Computed values

compound; space group; method; remark; top zone-centre optical mode [cm^-1]; experimental value
BiTaO4; Pnc2; r²SCAN; without LO-TO splitting; 819; -
apatite-type Ba5(PO4)3Br; -; r²SCAN; without LO-TO splitting; 1069; -
SrAl2C2; P-3m1; r²SCAN; without LO-TO splitting; 579; -
CrCl2; Pnnm; r2SCAN+U; without LO-TO splitting; 342; -
In2GaAlS6; C2/c; r²SCAN; without LO-TO splitting; 484; -
DyAsTe; Pnma; r²SCAN; without LO-TO splitting; 227; -
Cu2O; Cmcm; r²SCAN; "has imaginary modes; without LO-TO splitting"; 672; Cu2O (cuprite, Pn-3m): highest zone-centre phonon 605 cm⁻¹ (single crystal, infrared reflectance with Kramers-Kronig transformation)
Mg3Fe3(PO4)4; P1; r2SCAN+U; without LO-TO splitting; 1128; -
Pt3Ge2; Cmcm; r²SCAN; "has imaginary modes; without LO-TO splitting"; 236; -
Sr3HoRhO6; R-3c; r²SCAN; without LO-TO splitting; 585; -
Sc3AsSe2; Immm; r²SCAN; without LO-TO splitting; 265; -
LiVP2O7; P21; r2SCAN+U; without LO-TO splitting; 1225; -
SrY2O4; Pnma; r²SCAN; without LO-TO splitting; 617; -
Ba2MgSe3; Pnma; r2SCAN+rVV10; without LO-TO splitting; 306; -
Ag2Zn(SCN)4; C2/c; r²SCAN; without LO-TO splitting; 2216; -
SiO2; Cmc21; r²SCAN; without LO-TO splitting; 1239; SiO2 (rutile (stishovite), P42/mnm): highest zone-centre phonon 967 cm⁻¹ (Raman scattering)
NbSe2Br2; C2/m; r2SCAN+rVV10; without LO-TO splitting; 347; -
LaNiSb; F-43m; r²SCAN; without LO-TO splitting; 161; -
SrGaWO5; C2/c; r2SCAN+U; "has imaginary modes; without LO-TO splitting"; 843; -
TiRu3O8; Immm; r²SCAN; without LO-TO splitting; 736; -
MgZn4S5; P3m1; r²SCAN; without LO-TO splitting; 421; -
CdBeSe2; Pna21; r²SCAN; without LO-TO splitting; 500; -
Y2Ge3; Immm; r²SCAN; "has imaginary modes; without LO-TO splitting"; 235; -
SrSeO3; P21/c; r2SCAN+rVV10; without LO-TO splitting; 799; -
SbAsS3; Pnma; r2SCAN+rVV10; "has imaginary modes; without LO-TO splitting"; 378; -
Sc2TiO5; Cmc21; r²SCAN; without LO-TO splitting; 745; -
ordered GeTe0.25Se0.75; Pmn21; r2SCAN+rVV10; "has imaginary modes; without LO-TO splitting"; 170; -
HfGeO4; I41/amd; r²SCAN; without LO-TO splitting; 921; -
Gd2NiO4; I4/mmm; r2SCAN+U; "has imaginary modes; without LO-TO splitting"; 764; -
epsilon-Ag2V4O11; -; r²SCAN; without LO-TO splitting; 1015; -
MnPtAsO6; C2/c; r2SCAN+U; without LO-TO splitting; 681; -
Ba5Ti2N6; P-1; r²SCAN; without LO-TO splitting; 779; -